{"formula": "SmScSi", "sg": "I4/mmm", "case": "-2.4% biaxial strain in the (100) plane", "measured": "unstrained SmScSi (I4/mmm): volume = 23.48 Å³/atom (diffraction)", "xc": "GGA-PBEsol", "cell volume per atom [Å³/atom]": 22.8}
{"formula": "Pt5PbGe", "sg": "P4/mmm", "xc": "GGA-PBEsol", "elastic constant C33 [GPa]": 276.8, "elastic constant C44 [GPa]": 62.18, "Poisson's ratio (Voigt–Reuss–Hill average)": 0.358, "speed of sound (longitudinal, polycrystalline) [km/s]": 4.022, "polycrystalline transverse sound velocity [km/s]": 1.893, "Debye temperature from elastic wave velocities [K]": 248.6}
{"formula": "Fe2NiRhGe8", "sg": "Immm", "xc": "r²SCAN", "calculated bandgap energy [eV]": 0.00}
{"formula": "Sr2HFBr2", "sg": "P-4m2", "xc": "HSE", "E_f [eV/atom]": -2.40}
{"formula": "Co4PtPd2Ni3", "sg": "P4mm", "case": "at 10 GPa", "xc": "GGA-PBEsol", "magnetization M [μB/atom]": 0.98}
{"formula": "MgHgTe2", "sg": "Pmn21", "case": "-1.5% uniaxial strain along [010]", "xc": "vdW-DF2", "calculated direct band gap [eV]": 0.461}
{"formula": "Mn2S3 (manganese(III) sulfide)", "sg": "R-3c", "case": "at 1.5 GPa", "xc": "GGA-PBEsol", "cell volume per atom [Å³/atom]": 14.3}
{"formula": "HgZnSe2", "sg": "Cm", "case": "+0.75% uniaxial strain along [11-20]", "xc": "r²SCAN", "calculated direct band gap [eV]": 0.199}
{"formula": "Ca2RuCuO6", "sg": "R3", "case": "on the lattice of Ca2RuAgO6", "xc": "GGA-PBEsol", "magnetization M [μB/atom]": 0.10}
{"formula": "Ru4SiGe", "sg": "Pmc21", "xc": "LDA", "remark": "doubtful: it includes the strain energy of another functional's geometry", "E_f [eV/atom]": -0.24}
{"formula": "LiHf2N3", "sg": "P-3m1", "xc": "GGA-PBEsol", "bulk elastic modulus [GPa]": 147}
{"formula": "Sc4FeAl3", "sg": "P4/mmm", "xc": "PET-OMat-S (machine-learned potential)", "remark": "without LO-TO splitting", "highest optical phonon frequency at Γ [cm-1]": 323}
{"formula": "BaSrPCl", "sg": "R3m", "xc": "optB88-vdW", "remark": "without LO-TO splitting", "highest optical phonon frequency at Γ [cm-1]": 235}
{"formula": "Sn2H2Cl4", "sg": "P21/c", "case": "-1% biaxial strain in the (001) plane", "xc": "LDA", "calculated direct band gap [eV]": 3.105}
{"formula": "BiO2", "sg": "I41/amd", "xc": "LAK", "average DOS within approximately ±0.2 eV of the Fermi level [states/eV per atom]": 0.236}
{"formula": "CH6BF4N3", "sg": "R3m", "measured": "volume = 9.73 Å³/atom (diffraction)", "xc": "PET-OMat-S+D3(BJ) (machine-learned potential)", "cell volume per atom [Å³/atom]": 9.3}
{"formula": "GaBN2", "sg": "P3m1", "case": "+2% biaxial strain in the (0001) plane, other dimensions held", "xc": "HSE", "electron effective mass m* [m_e]": 0.36}
{"formula": "D019 Fe3Ga", "sg": "P63/mmc", "case": "+1.5% biaxial strain in the (0001) plane", "xc": "GAM", "magnetization M [μB/atom]": 1.99}
{"formula": "GaAlSbAs", "sg": "Pmm2", "xc": "r²SCAN", "cell volume per atom [Å³/atom]": 25.9}
{"formula": "PbBiSbB2O7", "sg": "R3", "xc": "SCAN", "electron effective mass m* [m_e]": 0.60}
{"formula": "gray arsenic", "sg": "R-3m", "measured": "volume = 21.33 Å³/atom (78 K, diffraction)", "xc": "HSE06+D3(BJ)", "cell volume per atom [Å³/atom]": 20.2}
{"formula": "La5As4Sb", "sg": "I4/mmm", "case": "+1.5% biaxial strain in the (001) plane, other dimensions held", "xc": "PET-OMat-S (machine-learned potential)", "strain-induced change in total energy [meV/atom]": 6.615, "mean in-plane stress σ_∥ (positive = tensile) [GPa]": 2.195}
{"formula": "SrBiFeNbO6", "sg": "R3", "case": "-1.5% biaxial strain in the (0001) plane", "xc": "r²SCAN", "largest single-site spin moment (m_max) [μB]": 3.534, "strain-induced change in total energy [meV/atom]": 4.955, "mean in-plane stress σ_∥ (positive = tensile) [GPa]": -4.026}
{"formula": "Hf2Pd3Si4", "sg": "P-3m1", "xc": "GGA-PBEsol", "cell volume per atom [Å³/atom]": 17.6}